Simulation summary

At the DFT-PBEsol level, FeRh₄AuGa₂ (P4/mmm) (-3% biaxial strain in the (001) plane) shows a net magnetic moment of 0.50 μB/atom.
According to hybrid DFT (HSE06), TiIr₂Ga (I4/mmm) (-2% uniaxial strain along [001]) has a density of states within about 0.2 eV of the Fermi level of 0.188 states/eV per atom, a mean Fermi velocity of 8.937 10⁵ m/s, an energy relative to the unstrained cell of 5.294 meV/atom and a uniaxial stress, positive in tension of -5.968 GPa.
At the DFT-PBEsol level, LaPdCuZn (R3m) (remark: without LO-TO splitting) shows a highest zone-center phonon frequency of 206 cm-1.
At the DFT (r2SCAN) level, In₃NAsSb (Cm) (Cm order with 67% unlike pairs) shows a formation energy of -0.02 eV/atom.
At the rev-vdW-DF2 level, silver(I) tricyanomethanide (Ima2) shows a calculated smallest direct gap of 3.396 eV.
At the DFT (r2SCAN) level, Cd3Sn2Se3TeS (Cm) shows a formation energy of -0.50 eV/atom.
At the rMS-RPBEl level, Au₅In (P4/mmm) shows a formation energy of -0.07 eV/atom.
According to hybrid DFT (HSE06), V₃Co (Pm3̄n) (+2% biaxial strain in the (110) plane) has a volume of 12.4 Å³/atom.
At the SOGGA11 level, TaTiVZrS₈ (P2/m) shows a net magnetic moment of 0.14 μB/atom.
According to vdW-DF3-opt2, Hf₅Sb₄ (P6₃/mcm) has a density of states within about 0.4 eV of the Fermi level of 0.569 states/eV per atom.
Measurements on unstrained CN6O (Pnma) find a volume of 13.58 Å³/atom (150 K, diffraction). At the rev-vdW-DF2 level, CN₆O (Pnma) (+1.5% biaxial strain in the (001) plane) (remark: doubtful: the pseudopotential, basis or grid may have caused an error) shows a volume of 13.5 Å³/atom.
According to DFT-PBEsol, WFe₃Si₂ (P4/mmm) (at 12 GPa) has a density of states within about 0.2 eV of the Fermi level of 0.515 states/eV per atom.